DFT results

According to DFT (r2SCAN), Ir_Co (site 7 of 7) in intermetallic Fe5Co7 (P3m1, #156) (14.3% Ir substitution) has a density of states within about 0.4 eV of the Fermi level of 0.998 states/eV per atom and a spin polarisation near the Fermi level of -58.13 %.

According to HISS, S substituting for B in Nb3B2 (P4/mbm) (1 in 12) has a density of states within about 0.4 eV of the Fermi level of 0.215 states/eV per atom.

According to DFT (r2SCAN), a neutral Ba interstitial in BaSrMg4 (F-43m) (24-atom cell) has a density of states within about 0.4 eV of the Fermi level of 0.714 states/eV per atom.

According to HSE06+D3(BJ), neutral V_Se (site 2 of 6) in Hf1 Se6 Te2 Zr3 (P3m1, #156) (supercell of 36 atoms) has a density of states within about 0.4 eV of the Fermi level of 0.284 states/eV per atom.

According to DFT (PBEsol), SrAu3Zn2 (P6/mmm) has a density of states within about 0.4 eV of the Fermi level of 0.408 states/eV per atom, a shear modulus (Hill average) of 28.30 GPa, a Young's modulus (Hill average) of 77.19 GPa, an elastic constant C11 of 117.4 GPa, an elastic constant C12 of 67.11 GPa and an elastic constant C13 of 88.77 GPa.

According to mTASK, neutral V_Ca (site 1 of 2) in Ca3Pd2As4 (calcium palladium arsenide) (C2/m, #12) (supercell of 36 atoms) (remark: doubtful) has a density of states within about 0.4 eV of the Fermi level of 0.345 states/eV per atom.

According to DFT (r2SCAN), neutral V_Zr in CsCl-type ZnZr (supercell of 32 atoms) has a density of states within about 0.4 eV of the Fermi level of 0.573 states/eV per atom.

According to DFT (PBEsol), Y4CoIrPd (P2/m) has a density of states within about 0.4 eV of the Fermi level of 0.581 states/eV per atom and an energy of mixing from Y4Ir2Pd and Y4Co2Pd in the R-3m structure of 3.343 meV/atom.

According to DFT (r2SCAN), a neutral Si vacancy (site 6 of 6) in SnSi3 (P3m1) (32-atom cell) has a density of states within about 0.4 eV of the Fermi level of 0.176 states/eV per atom.

According to DFT (PBEsol), As4 Cd8 Cs4 K3 Rb1 Sb4 (P1, #1) has a density of states within about 0.4 eV of the Fermi level of 0.087 states/eV per atom and an energy of mixing from CsRbCd2SbAs and CsKCd2SbAs in the P1 structure of -0.064 meV/atom.

At the r2SCAN+rVV10 level, Ti_Cr in dichromium boride (I4/mcm, #140) (1 in every 16 substituted) shows a density of states within about 0.4 eV of the Fermi level of 0.729 states/eV per atom.

According to DFT (PBEsol), a neutral Pd vacancy (next to 8 Pd and 4 Ti) in Ti2Pd5 (P-1) (28-atom cell) has a density of states within about 0.4 eV of the Fermi level of 0.746 states/eV per atom.

At the DFT (PBEsol) level, B3 C5 U4 (Pmm2, #25) shows a density of states within about 0.4 eV of the Fermi level of 1.082 states/eV per atom.

At the BEEF-vdW level, Cu4O3 (copper oxide) (I4_1/amd, #141) shows a density of states within about 0.4 eV of the Fermi level of 0.416 states/eV per atom, a spin polarisation near the Fermi level of 9.64 % and a largest spin moment on one atom of 0.305 μB. Experimentally, Cu4O3 (I41/amd) has an ordered moment of 0.46 μB (single crystal, for Cu, single-crystal neutron diffraction).

According to DFT (r2SCAN), La2Co2GeSi (P4mm) has a density of states within about 0.4 eV of the Fermi level of 0.667 states/eV per atom, a spin polarisation near the Fermi level of 4.06 %, a shear modulus (Hill average) of 31.23 GPa, a Young's modulus (Hill average) of 78.46 GPa, an elastic constant C11 of 137.0 GPa and an elastic constant C12 of 24.14 GPa.

According to DFT (r2SCAN), intermetallic Hf4Zr3Ti (Pmn2_1, #31) has a density of states within about 0.4 eV of the Fermi level of 0.952 states/eV per atom.

According to TM, Ta_Sc (next to 3 C) in C3 O1 Sc8 (R-3m, #166) (1 in every 16 substituted) has a density of states within about 0.4 eV of the Fermi level of 0.636 states/eV per atom.

According to rev-vdW-DF2, intermetallic Ca4PdAg (P4/mmm, #123) has a density of states within about 0.4 eV of the Fermi level of 0.569 states/eV per atom.

At the r2SCAN+SOC level, InAu2Sb (indium gold antimonide) (P4/mmm, #123) shows a density of states within about 0.4 eV of the Fermi level of 0.383 states/eV per atom.

At the hybrid DFT (HSE06) level, neutral V_Al in intermetallic Ca3Mg2Al (Cmmm, #65) (supercell of 36 atoms) shows a density of states within about 0.4 eV of the Fermi level of 0.578 states/eV per atom.

According to hybrid DFT (HSE06), neutral V_In (next to 2 As and 2 N) in Al2 As3 In2 N1 (Amm2, #38) (supercell of 32 atoms) has a density of states within about 0.4 eV of the Fermi level of 0.279 states/eV per atom.

According to HSE12s, a neutral Si vacancy (9-fold site) in Co6ZrSi4 (P-6m2) (33-atom cell) has a density of states within about 0.4 eV of the Fermi level of 0.269 states/eV per atom.

At the r2SCAN+SOC level, intermetallic UNi4Zn (F-43m, #216) shows a density of states within about 0.4 eV of the Fermi level of 1.204 states/eV per atom.

According to PBEsol+D3, Cu substituting for Al in NiAs-type AlAs (P63/mmc) (5.56% Cu) has a density of states within about 0.4 eV of the Fermi level of 0.278 states/eV per atom.

According to DFT (r2SCAN), neutral V_Cu in SrCu2SnSb2 (strontium copper tin antimonide) (P-3m1, #164) (supercell of 24 atoms) has a density of states within about 0.4 eV of the Fermi level of 0.231 states/eV per atom.

According to DFT (PBEsol), neutral V_Sr in intermetallic SrAu2Al2 (P4/nmm, #129) (supercell of 40 atoms) has a density of states within about 0.4 eV of the Fermi level of 0.492 states/eV per atom.

According to DFT (r2SCAN), C2 Ge1 Mn6 Si1 (I-42m, #121) has a density of states within about 0.4 eV of the Fermi level of 0.465 states/eV per atom, a spin polarisation near the Fermi level of -15.87 % and a largest spin moment on one atom of 3.289 μB.

According to hybrid DFT (HSE06), Hf2NiP (hafnium nickel phosphide) (P-1, #2) has a density of states within about 0.4 eV of the Fermi level of 0.419 states/eV per atom.

At the SOGGA level, neutral V_Mo (next to 10 Si) in Ge1 Mo2 Si7 W2 (P4mm, #99) (supercell of 48 atoms) shows a density of states within about 0.4 eV of the Fermi level of 0.171 states/eV per atom.

According to r2SCAN+SOC, neutral V_Ta (next to 7 Pt, 1 Rh and 4 Ta) in intermetallic Ta6RhPt5 (Immm, #71) (supercell of 36 atoms) has a density of states within about 0.4 eV of the Fermi level of 0.613 states/eV per atom.

At the DFT (PBEsol) level, Ga_In in intermetallic HfPdIn2 (P4/mmm, #123) (1 in every 16 substituted) shows a density of states within about 0.4 eV of the Fermi level of 0.414 states/eV per atom.

According to OFR2, Au substituting for Nb in 1T-NbS2 (P-3m1) (1 in 9) has a density of states within about 0.4 eV of the Fermi level of 0.498 states/eV per atom.